Simulation summary

[GGA-PBE] YAl3O6 (No. 12) (remark: doubtful): directionally averaged hole effective mass (harmonic mean) = 1.924 m0
[optB88-vdW] ScSbSe2Te (R3m): min. optical phonon freq. at Γ (imag. as negative) = 51.05 cm^-1
[GGA-PBEsol] platinum dibismuthide (No. 157): a = 6.568 Å, cell parameter along the c axis = 6.155 Å, density = 13.28 g/cm3, average distance from each atom to its closest neighbor = 2.787 Å [lab value: a = 6.571, c = 6.159 Å (trigonal layered, single crystal); PtBi2 (pyrite, Pa-3): density = 13.526 g/cm³ (298 K)]
[GGA-PBEsol] niobium diselenide, 2D sheet: electronic density of states near the Fermi level (within about 0.2 eV) = 0.902 states/eV per atom
[GGA-PBE] PtPd (No. 166), using the CoPd cell parameters: average distance from each atom to its closest neighbor = 2.621 Å, average nearest-neighbor distance at the 12-coordinate Pt site = 2.671 Å
[GGA-PBEsol] Cu2TlSe2 (I4/mmm), +3% uniaxial strain along [100], other dimensions held: computed band-gap energy = 0.00 eV
[MACE-MPA-0 (machine-learned potential)] Mg6CoNi2 (P2), +2% biaxial strain in the (001) plane: energy relative to the unstrained structure = 4.714 meV atom⁻¹, mean in-plane stress σ∥ (positive = tensile) = 2.131 GPa
[GGA-PBEsol] Al2PAs (Cm) (remark: doubtful): electron band mass = 0.31 m0
[PET-OMAD-S (machine-learned potential)] PdCu7 (No. 25): polycrystalline shear modulus in the Voigt-Reuss-Hill approximation = 52.09 GPa, Hill-averaged Young's modulus = 140.9 GPa
[GGA-PBE] TbPrNi2Zn (No. 12): enthalpy of formation = -0.39 eV atom⁻¹
[r²SCAN] AgGa (No. 221), using the IrGa cell parameters (remark: without LO-TO splitting): top zone-centre optical mode = 194 cm^-1
[MACE-MPA-0 (machine-learned potential)] GeInSbS4 (R3m) (remark: doubtful: it includes the strain energy of another functional's geometry): enthalpy of formation = -0.30 eV atom⁻¹